First-principles data

[r2SCAN+SOC] Rb2LiHoF6 (space group Fm-3m): largest on-site spin moment = 3.817 μB, magnitude of the largest atomic orbital magnetic moment = 0.953 μB
[DFT-HSE06] tetragonal Cr2Sc2Ba3As2O5 (space group I4/mmm): largest on-site spin moment = 3.594 μB
[LAK] orthorhombic neodymium gallate, (001) plane strained biaxially by +3%: largest on-site spin moment = 2.729 μB [expt.: NdGaO3 (Pnma): ordered moment = 1.1 μB (for Nd, roughly, below about 1 K, by neutron diffraction, on a powder)]
[vdW-DF-cx] rhombohedral Ni2AgIO6 (space group R3) (remark: not the ground state): largest on-site spin moment = 1.581 μB
[DFT-HSE06] triclinic Cu2SrSbF8 (space group P-1): largest on-site spin moment = 0.440 μB
[LDA+U] tetragonal HfCrF6 (space group I4/mmm), FM spin arrangement: largest on-site spin moment = 3.599 μB
[PBEsol+SOC] tetragonal AgGdOSe (space group P4/nmm), (001) plane strained biaxially by +4.5%: largest on-site spin moment = 6.726 μB, magnitude of the largest atomic orbital magnetic moment = 0.029 μB
[DFT-HSE06] trigonal CrAgRb2I6 (space group P-3m1), AFM, alternating (10-11) planes: largest on-site spin moment = 3.257 μB
[B3LYP] triclinic C6H23N3NiO7Te (space group P-1): largest on-site spin moment = 1.670 μB
[LDA+U] orthorhombic vanadium oxydifluoride (VOF2) (space group Imm2), up-down-up-down spin configuration: largest on-site spin moment = 0.764 μB, relative energy (FM start = 0) = -0.259 meV per V atom
[DFT-PBEsol] monoclinic CrRbI3 (space group C2/m): largest on-site spin moment = 3.405 μB
[optB86b-vdW+U] C4H12CuN2O4 (space group P21/c), at 2 GPa: largest on-site spin moment = 0.678 μB
[r2SCAN0] tetragonal MnTl2F4 (space group I4/mmm), in the Cs2MnF4 lattice: largest on-site spin moment = 4.666 μB
[DFT-HSE06] monoclinic VNb3As4Te4 (space group C2), pressure: 2 GPa: largest on-site spin moment = 2.220 μB
[PBEsol+SOC] tetragonal Pb4Fe (space group P4/mcc): largest on-site spin moment = 2.132 μB, magnitude of the largest atomic orbital magnetic moment = 0.279 μB
[PBE0-1/3] NiB2O4 (space group C2/c), spins up-up-down-down: largest on-site spin moment = 1.769 μB, magnetic energy difference E − E(FM start) = -0.240 meV per Ni atom
[PBEsol+SOC] orthorhombic In2MoSbO8 (space group Cmmm): largest on-site spin moment = 0.798 μB, magnitude of the largest atomic orbital magnetic moment = 0.018 μB
[PBE0] tetragonal terbium oxytelluride (Tb2O2Te) (space group I4/mmm): largest on-site spin moment = 5.891 μB
[rVV10+SOC] hexagonal Zn2CuPdEu4 (space group P-6m2): largest on-site spin moment = 6.581 μB, magnitude of the largest atomic orbital magnetic moment = 0.323 μB
[DFT-PBEsol] orthorhombic AlCuCo (space group Imma) (remark: doubtful): largest on-site spin moment = 1.240 μB
[HLE17] Cs2NaCrF6 (space group Fm-3m): largest on-site spin moment = 2.962 μB
[r2SCANh] rhombohedral ULiO3 (space group R-3c): largest on-site spin moment = 1.099 μB
[DFT-r2SCAN] tetragonal NiSr3N2O (space group P4/mmm) (remark: not the ground state): largest on-site spin moment = 1.066 μB
[DFT-r2SCAN] tetragonal ordered Hf0.8Zr0.2Mn (space group P4/mmm): largest on-site spin moment = 3.475 μB